* Cs₂AcTe₂ (No. 166): optB86b-vdW formation enthalpy -1.21 eV per atom
* La₃Cu₃As₄ (No. 220): HSE06 computed lowest direct bandgap 0.93 eV
* CsAgPtTe₂ (No. 10): r2SCAN formation enthalpy -0.60 eV per atom
* orthorhombic CuGeO₃ (No. 51): r2SCAN computed lowest direct bandgap 1.98 eV; vs measured: CuGeO3 (dehydrated dioptase type, R-3): band gap = 3.47 eV (powder, 300 K, UV-VIS reflectance)
* Na₂PtH₄ (No. 123): r2SCAN crystallographic density Dx 4.64 g/cm^3, decomposition energy ΔEd (compound minus competing phases) -28 meV per atom, E_coh per atom 2.90 eV per atom
* double perovskite Ba₂LuBiO₆: r2SCAN high-frequency dielectric constant ε∞ (r2SCAN) 4.56
* LuTaO₄ (No. 141): HSE06 computed band gap 5.89 eV
* SrScO₃ (No. 62): PBE atomic volume 13.9 Å^3/atom
* RaSrI₃ (No. 36): r2SCAN+rVV10 formation enthalpy -1.78 eV per atom
* W₃TeSe₅ (No. 36): r2SCAN+rVV10 formation enthalpy -0.52 eV per atom
* CoFeCrO₄ (No. 74): r2SCAN+U bipolar splitting 0.44 eV
* NiSb2 (Pnnm): r2SCAN atomic volume 21.1 Å^3/atom; vs measured: volume = 19.00 Å³/atom (diffraction)
* Ti5ReMn2 (I4/mmm): r2SCAN atomic volume 15.6 Å^3/atom
* Zr₅Sn₄ (No. 193): r2SCAN crystallographic density Dx 7.69 g/cm^3, decomposition energy ΔEd (compound minus competing phases) -38 meV per atom, E_coh per atom 5.26 eV per atom, electronic DOS g(EF) 0.48 per eV per atom
* LiMn2O3 (Immm): r2SCAN crystallographic density Dx 4.84 g/cm^3, decomposition energy ΔEd (compound minus competing phases) 17 meV per atom, E_coh per atom 4.83 eV per atom, electronic DOS g(EF) 0.29 per eV per atom
* KInSe₂ (No. 122): PBE atomic volume 34.5 Å^3/atom; vs measured: KInSe2 (C2/c): volume = 31.17 Å³/atom (diffraction)
* Cs₂BeB₂O₅ (No. 44): HSE06 computed lowest direct bandgap 5.26 eV
* CsCuH4 (P4/mmm): diffusion Monte Carlo on cohesion (with LDA's fixed nodes) DMC cohesive energy 2.09 eV per atom
* LaBe2N2 (I4/mcm): r2SCAN net magnetization 0.00 μ_B/atom
* PbPdF₆ (No. 148): HSE06 formation enthalpy -1.74 eV per atom
* GdY3O6 (P-1): PBE atomic volume 15.4 Å^3/atom
* SmRhIn₂ (No. 63): PBE (remark: 4f moments left out) net magnetization 0.00 μ_B/atom
* K₂CrCl₆ (No. 225): PBEsol energy width W of the d bands nearest the Fermi level 0.38 eV, t_max (frontier d bands) 0.045 eV, spread of the on-site energies of the frontier d orbitals 0.00 eV
* Ba₃TiTc₂O₉ (No. 123): r2SCAN crystallographic density Dx 6.82 g/cm^3, decomposition energy ΔEd (compound minus competing phases) 2 meV per atom, E_coh per atom 6.00 eV per atom
* LiMn2AlO6 (R3): r2SCAN+U atomic volume 8.9 Å^3/atom
* UCoSi (No. 62), no spin: r2SCAN computed band gap 0.00 eV
* Li4(BF4)3F (R3): PBE crystallographic density Dx 2.01 g/cm^3, decomposition energy ΔEd (compound minus competing phases) 15 meV per atom, E_coh per atom 4.97 eV per atom
* (H₃O)Li₂(HSO₄)(SO₄)·H₂O (No. 1): r2SCAN net magnetization 0.00 μ_B/atom
* CaFeO₂Br (No. 12): r2SCAN+U atomic volume 17.3 Å^3/atom
* Nb₂Os₅SnB₂ (No. 127): PBE rigidity modulus 138 GPa, Young's modulus 357 GPa
* SbBrCl₈ (No. 5): r2SCAN+D4 formation enthalpy -0.54 eV per atom
* Li₂RhAs (No. 216): r2SCAN net magnetization 0.00 μ_B/atom